Simulation summary

r2SCAN+rVV10 run on Ca2GaSnN (space group P21/m) finished: energy of formation = -0.81 eV/atom
rev-vdW-DF2 run on Ga8ZrGe3Br32 (space group C2/m) finished: energy of formation = -0.77 eV/atom
DFT-r2SCAN run on HoHg3 (space group P63/mmc) finished: energy of formation = -0.41 eV/atom
DFT-HSE06 run on Ga10Si2O19 (space group Cmc21) finished: energy of formation = -2.07 eV/atom
DFT-r2SCAN run on Ir5Ge7 (space group I4mm) finished: energy of formation = -0.27 eV/atom
DFT-r2SCAN run on Na4F3 (space group R-3m) finished: energy of formation = -2.48 eV/atom
HSE06+D3 run on MgHgTe2 (space group I-42d) finished: energy of formation = -0.57 eV/atom
r2SCAN+rVV10 run on LiGe2N3 (space group Cmc21) finished: energy of formation = -0.51 eV/atom
HSE06+D3 run on VW17Se36 (space group P-6m2) finished: energy of formation = -0.64 eV/atom
r2SCAN+rVV10 run on InSn2I5 (space group I4/mcm) finished: energy of formation = -0.51 eV/atom
r2SCAN+rVV10 run on Ag4TiS4 (space group I-42m) finished: energy of formation = -0.56 eV/atom
DFT-r2SCAN run on WC-type HfS (space group P-6m2) finished: energy of formation = -1.71 eV/atom
r2SCAN+rVV10 run on Na4OBr2 (space group I4/mmm) finished: energy of formation = -1.63 eV/atom
DFT-r2SCAN run on Na3AsSe3 (space group P213) finished: energy of formation = -0.95 eV/atom
DFT-r2SCAN run on Pd14AgSb (space group P4/mmm) finished: energy of formation = -0.13 eV/atom
DFT-r2SCAN run on Sr3Fe2TeO9 (space group P-3m1) finished: energy of formation = -2.29 eV/atom
HSE06+D3 run on zincospiroffite (Zn2Te3O8) finished: energy of formation = -1.20 eV/atom; vs measured: formation enthalpy = -1.373 eV/atom (powder, 298.15 K, acid-solution calorimetry in 5 N HCl)
r2SCAN+rVV10 run on Ba6CeO8 (space group Fm-3m) finished: energy of formation = -3.02 eV/atom
DFT-r2SCAN run on Fe4Pd (space group Fmmm) finished: energy of formation = 0.00 eV/atom
r2SCAN+rVV10 run on Ca2Zn3Ge (space group Pmc21) finished: energy of formation = -0.46 eV/atom
DFT-r2SCAN run on CaNbF6 (space group R-3m) finished: energy of formation = -3.62 eV/atom
DFT-r2SCAN run on V15W (space group Pm-3m), spin polarisation off finished: energy of formation = -0.01 eV/atom
DFT-r2SCAN run on tangeite CaCuVO4(OH) finished: energy of formation = -2.20 eV/atom
DFT-r2SCAN run on LiAu3Ga (space group P21/m) finished: energy of formation = -0.35 eV/atom
HSE06+D3 run on GaTe (space group R3m) finished: energy of formation = -0.40 eV/atom; vs measured: GaTe (C2/m): formation enthalpy = -78.8 kJ/mol (298 K, calorimetry)
DFT-r2SCAN run on NaPrO2 (space group I41/amd) finished: energy of formation = -2.85 eV/atom
DFT-r2SCAN run on MnFe3Al4 (space group P4/mmm) finished: energy of formation = -0.26 eV/atom
DFT-r2SCAN run on PaHfTc2 (space group Fm-3m) finished: energy of formation = -0.38 eV/atom
DFT-r2SCAN run on LiIr2Zn4 (space group I4/mmm) finished: energy of formation = -0.32 eV/atom
HSE06+D3 run on LiZnSb (space group P63mc) finished: energy of formation = -0.47 eV/atom
DFT-r2SCAN run on BaPd2Ga3 (space group P6/mmm) finished: energy of formation = -0.58 eV/atom
r2SCAN+rVV10 run on GaSn6Te8 (space group R-3) finished: energy of formation = -0.16 eV/atom